{"formula": "InGa2N3", "sg": "Cmc21", "xc": "r2SCAN with independent particles and G0W0's gap", "polarization anisotropy of the absorption onset [eV]": 0.03, "high-frequency dielectric constant ε_∞ in the independent-particle approximation": 5.41, "maximum theoretical power conversion efficiency (PCE) of a solar absorber layer 500 nm thick [%]": 15.6, "absorption coefficient at 589 nm [per μm]": 0.00, "experiment": "InGa2N3 (alloy, P63mc): electronic permittivity = 5.48 (film, NIR-UV spectroscopic ellipsometry)"}
{"formula": "Zr3Ti2Ge3", "sg": "P6_3/mcm", "xc": "r2SCAN+rVV10", "elastic shear modulus [GPa]": 88, "Young's modulus E [GPa]": 219}
{"formula": "GaCrSe3", "sg": "Pnma", "xc": "r2SCAN+rVV10", "formation energy from the elements [eV/atom]": -0.78}
{"formula": "CaNiGa4", "sg": "Cmcm", "xc": "DFT-r2SCAN", "magnetic moment per atom [μB per atom]": 0.00}